First-principles data

crystal	space group	case	functional	remark	result	experiment
NaScSe2	P63/mmc	on the lattice of NaScS2	PBEsol	-	avg. NN distance rNN 2.670 angstrom; average nearest-neighbor distance at the 6-coordinate Se site 2.716 angstrom	-
Be₂AlGaSi₂N₆	No. 1	-	HSE06	-	theoretical lowest direct band-gap energy E_dir 6.144 eV; reciprocal of the direction-averaged inverse hole effective mass 0.819 m₀	-
2H delafossite copper aluminum oxide	-	-	r2SCAN	-	mean atomic volume 9.9 Å³ per atom	volume = 9.99 Å³/atom (diffraction)
Xe	Im-3m	-	HSE06+D3	-	theoretical lowest direct band-gap energy E_dir 7.379 eV; median of the energy distribution of optical transitions 11.40 eV	Xe (solid, Fm-3m): band gap = 9.28 eV (exciton absorption spectrum)
TiC	P63/mmc	-	BLYP	-	mean atomic volume 11.2 Å³ per atom	TiC (Fm-3m): volume = 10.13 Å³/atom (diffraction)
GaIn₄AsSb₄	No. 160	+0.5% [0001] uniaxial strain	PBEsol	-	mean atomic volume 32.4 Å³ per atom	-
Ag₂CdGeO₃Se	No. 8	-	PBEsol	-	bulk modulus B0 77 GPa	-
Ti₇Nb₆	No. 166	-	SevenNet-l3i5 (machine-learned potential)	-	lowest zone-center optical phonon frequency (negative if imaginary) 46.94 cm⁻¹	-
B₇N₂P₂As₃	No. 8	-	PBEsol	without LO-TO splitting	highest Γ-point phonon frequency 909 cm⁻¹	-
Ta₅Pd	No. 123	-	WC	-	N(E) within ~0.2 eV of EF 0.987 states/eV per atom	-
hexagonal palladium silicide	-	-	HSE06	-	N(E) within ~0.2 eV of EF 0.163 states/eV per atom	-
LaFe₂Si	No. 194	-	PET-OMat-S (machine-learned potential)	-	lowest zone-center optical phonon frequency (negative if imaginary) 47.83 cm⁻¹	-